When the $\mathrm{V_{Cs}}^{0}$ defect in Cs$_2$H$_6$MnNa in P-3m1, #164 (30-atom supercell) is calculated with DFT-PBEsol, the net spin moment of the cell is 7 μB and the largest spin moment on one atom is 1.950 μB.
We ran N12 on the $\mathrm{V_{Ta}}^{0}$ defect (site 1 of 2) in C$_6$Ta$_3$Ti$_2$W in P-1, #2 (24-atom supercell) and found that its density of states within about 0.4 eV of the Fermi level is 0.288 states/eV per atom.
When the $\mathrm{V_{Mn}}^{0}$ defect in FeMnSi$_2$ in P2$_1$, #4 (32-atom supercell) is calculated with DFT-PBEsol, the density of states within about 0.4 eV of the Fermi level is 0.802 states/eV per atom, the spin polarisation near the Fermi level is -20.41 %, the net spin moment of the cell is 8.162 μB and the largest spin moment on one atom is 1.106 μB.
When AsCrTe(100) in Pca2$_1$, #29 (t$_{film}$ = 9.4 Å) is calculated with SCAN+rVV10, the ionization energy is 5.07 eV.
When a neutral Sn-on-Pt antisite (site 2 of 3) in Ba2Pt4Ga3Sn in P-4m2 (30-atom cell) is calculated with DFT-r2SCAN, the density of states within about 0.4 eV of the Fermi level is 0.460 states/eV per atom.
We ran DFT (LDA) on NV$_8$ in P4$_2$/mnm, #136 and found that its density of states within about 0.4 eV of the Fermi level is 1.069 states/eV per atom.
We ran HISS on Ag$_3$Pt(11-20) in R-3m, #166 (t$_{film}$ = 8.4 Å) and found that its calculated band gap is 0.00 eV.
When the (110) surface of Ag2Cu7 in Immm (4.2 Å film) is calculated with DFT-PBEsol, the calculated band gap is 0.00 eV.
We ran SevenNet-0 (machine-learned potential) on S substituting for O (site 5 of 5) in NaTePO5 in P-1 (1 in 20) and found that its substitution energy is 3.19 eV.
We ran rMS-RPBEl on AgAu$_2$Cd$_3$Y$_3$ in P-62m, #189 and found that its formation energy is -0.66 eV per atom.
We ran DFT-HSE06 on the $\mathrm{Mo_{W}}^{0}$ defect in ordered W$_{0.5}$Mo$_{0.5}$Si in P4mm, #99 (32-atom supercell, referenced to the pure elements) (remark: doubtful: it includes the strain energy of another functional's geometry) and found that its formation energy is -0.32 eV.
We ran DFT-HSE06 on Pt substituting for Pd in LaPdP in P63/mmc (1 in 8) (remark: doubtful) and found that its density of states within about 0.4 eV of the Fermi level is 0.210 states/eV per atom.
When S substituting for O (site 1 of 2) in Ca5VO6 in C2/m (1 in 24) is calculated with HISS (remark: not the ground state), the calculated widest gap near the Fermi level is 3.753 eV, the calculated gap between filled and empty levels is 3.753 eV, the net spin moment of the cell is 12 μB and the largest spin moment on one atom is 2.514 μB.
We ran PET-OMat-S (machine-learned potential) on a neutral Te interstitial in Zr3TaSe7Te in Cm (36-atom cell, from the pure elements) (remark: doubtful: it includes the strain energy of another functional's geometry) and found that its formation energy is 2.81 eV.
When the $\mathrm{Sr_{Ba}}$ defect (9-fold site) in Al$_5$Ba$_5$P in P-6m2, #187 (on 1 of 15 sublattice sites) is calculated with DFT-HSE06, the density of states within about 0.4 eV of the Fermi level is 0.276 states/eV per atom.
When MgO$_3$Zn$_2$(11-20) in P-3m1, #164 (t$_{film}$ = 4.5 Å) is calculated with DFT-HSE06, the calculated band gap is 1.20 eV. Measurements on MgO3Zn2 (alloy, P63mc) find a band gap of 3.99 eV (film, optical transmission).
We ran SOGGA on BW in C2/c, #15 and found that its density of states within about 0.4 eV of the Fermi level is 0.378 states/eV per atom.
We ran DFT-r2SCAN on Al$_6$As$_5$P in R3, #146 and found that its formation energy is -0.64 eV per atom.
When AlAu$_4$Y$_5$(101) in P4/mmm, #123 (t$_{film}$ = 3.5 Å) is calculated with DFT-r2SCAN, the work function is 3.26 eV.
When the $\mathrm{I_{Se}}$ defect (site 5 of 5) in Pt$_3$Se$_5$Te$_3$Zr in P3m1, #156 (on 1 of 15 sublattice sites) is calculated with DFT (LDA) (remark: doubtful: it includes the strain energy of another functional's geometry), the substitution energy is -0.10 eV.
When the $\mathrm{Se_{Te}}$ defect in As$_2$GaPd$_7$Te$_2$ in I4/mmm, #139 (on 1 of 4 sublattice sites) is calculated with DFT-PBEsol, the density of states within about 0.4 eV of the Fermi level is 0.323 states/eV per atom.
We ran PET-OMat-S (machine-learned potential) on IrPt3Ni3 in R-3 and found that its shear modulus (Hill average) is 84.84 GPa, its Young's modulus (Hill average) is 225.8 GPa, its elastic constant C11 is 354.0 GPa, its elastic constant C12 is 171.0 GPa, its elastic constant C13 is 146.7 GPa and its elastic constant C33 is 367.8 GPa.
When the $\mathrm{O_{i}}^{0}$ defect in BeH$_2$ in I-42d, #122 (48-atom supercell) is calculated with r²SCAN+D3(BJ), the calculated widest gap near the Fermi level is 5.064 eV and the calculated gap between filled and empty levels is 5.064 eV.
When Co$_3$Mn$_2$Pt$_3$ReV$_3$ in P-1, #2 is calculated with DFT-PBEsol (remark: doubtful), the density of states within about 0.4 eV of the Fermi level is 0.829 states/eV per atom, the spin polarisation near the Fermi level is -2.28 %, the shear modulus (Hill average) is 153.8 GPa, the Young's modulus (Hill average) is 382.8 GPa, the highest zone-centre vibration of the computed cell is 283.1 cm⁻¹ and the largest spin moment on one atom is 2.172 μB.
When the (110) surface of BaCaZn in P4/nmm (5.4 Å film) is calculated with BEEF-vdW, the density of states within about 0.2 eV of the Fermi level is 1.203 states/eV per atom.
We ran DFT-HSE06 on Cd$_2$MgS$_6$Zn$_3$(10-10) in P31m, #157 (t$_{film}$ = 5.9 Å) and found that its mean distance to the nearest neighbour is 2.332 Å, its distance between the film's outermost nuclei is 4.201 Å and its shortest distance between two atoms is 2.252 Å.
We ran DFT-r2SCAN on the $\mathrm{Sb_{Se}}$ defect (site 2 of 4) in Cd$_3$Mg$_3$S$_2$Se$_4$ in Cm, #8 (on 1 of 12 sublattice sites) and found that its lattice constant a is 15.71 Å, its lattice constant b is 4.178 Å, its lattice constant c is 10.10 Å, its mean distance from the doped site to its 4 nearest neighbours is 2.768 Å and its change in volume per atom is 1.246 %.
When C$_2$TiV$_2$(11-20) in R-3m, #166 (t$_{film}$ = 5.9 Å) is calculated with HSE03, the density of states within about 0.2 eV of the Fermi level is 0.384 states/eV per atom.
When the $\mathrm{Cd_{Hg}}$ defect in ordered Hg$_{0.8}$Zn$_{0.2}$Se$_{0.2}$Te$_{0.8}$ in I-4, #82 (on 1 of 12 sublattice sites) is calculated with DFT-HSE06 (remark: doubtful: it includes the strain energy of another functional's geometry), the substitution energy is -0.71 eV.
When the $\mathrm{Te_{Sb}}$ defect (site 3 of 3) in ordered In$_{0.5}$Ga$_{0.5}$As$_{0.25}$Sb$_{0.75}$ in Pm, #6 (on 1 of 12 sublattice sites) is calculated with DFT-PBEsol, the substitution energy is -0.02 eV.
We ran DFT-r2SCAN on Ag$_4$Ba$_2$InSn$_3$ in C222, #21 and found that its lattice constant a is 6.822 Å, its lattice constant b is 6.838 Å and its lattice constant c is 11.50 Å.
When ordered Hf$_{0.5}$Zr$_{0.5}$Se$_{1.5}$Te$_{0.5}$ in P-3m1, #164 is calculated with HISS, the density of states within about 0.4 eV of the Fermi level is 0.090 states/eV per atom.